Computed values

[optB88-vdW] Si [No. 221], +1.5% biaxial strain in the (001) plane (remark: doubtful: the k-mesh, or the interpolation on it, may be too coarse): volume = 17.6 Å³ per atom [measured: unstrained Si (Fd-3m): volume = 20.02 Å³/atom (300 K, diffraction)]
[HSE06] WCo [Pmma]: volume = 12.7 Å³ per atom
[r2SCAN] Ga5N3As2 [No. 5]: volume = 15.1 Å³ per atom
[LDA] Ta2CaK2O7 [No. 139]: volume = 13.6 Å³ per atom
[MS0] PtZr3Hf3Sb2 [No. 189]: volume = 21.2 Å³ per atom
[LDA] Co3AlY2 [No. 166]: volume = 14.9 Å³ per atom
[AM05] NiRu2Mo [No. 123], +0.8% uniaxial strain along [100]: volume = 13.0 Å³ per atom
[r²SCAN+rVV10] Bi4Pb4Se5Te5 [No. 6]: volume = 31.8 Å³ per atom
[PBEsol] Zn3SSe2 [No. 156]: volume = 21.4 Å³ per atom
[HSE06] Zr2TiHfO2 [No. 1], at 4.5 GPa: volume = 14.4 Å³ per atom
[LDA] InS [P63/mmc]: volume = 25.0 Å³ per atom [measured: InS (Pnnm): volume = 23.29 Å³/atom (diffraction)]
[MACE-MPA-0 (machine-learned potential)] gamma AlTi, -1% uniaxial strain along [001]: volume = 16.1 Å³ per atom
[r2SCAN] PdU2C2 [No. 139] (remark: doubtful): volume = 15.9 Å³ per atom
[MACE-MPA-0 (machine-learned potential)] MoPO5 [No. 15], at 2 GPa: volume = 12.6 Å³ per atom [measured: MoPO5 (Cc) at ambient pressure: volume = 12.23 Å³/atom (300 K, diffraction)]
[PET-OMAD-S (machine-learned potential)] ordered Sn0.5Ge0.5Pb2 [No. 8], -1% uniaxial strain along [010]: volume = 36.8 Å³ per atom
[PBEsol] AlAgSiTe2Se2 [No. 1]: volume = 27.2 Å³ per atom
[sX-LDA] TiRaLi2Se4 [No. 121]: volume = 25.5 Å³ per atom
[PBEsol] Ga2TeSe2 [No. 1], -2.4% biaxial strain in the (001) plane: volume = 25.6 Å³ per atom [measured: unstrained Ga2TeSe2 (I41md): volume = 28.26 Å³/atom (diffraction)]
[PBEsol] GaInNAs [No. 8]: volume = 18.6 Å³ per atom
[PET-OMAD-S (machine-learned potential)] HfGeO4 [I41/a], +2.4% biaxial strain in the (110) plane: volume = 10.5 Å³ per atom [measured: unstrained HfGeO4 (I41/a): volume = 10.34 Å³/atom (diffraction)]
[HSE06+D3(BJ)] C2H7ClN4O5 [P21/c], at 4 GPa: volume = 8.2 Å³ per atom
[r2SCAN] AgHf2N3 [P-3m1]: volume = 12.7 Å³ per atom
[GFN1-xTB (tight binding)] Ni2IrSi4 [No. 166]: volume = 15.4 Å³ per atom
[OFR2] VC [P-6m2]: volume = 9.2 Å³ per atom [measured: VC (Fm-3m): volume = 9.14 Å³/atom (diffraction)]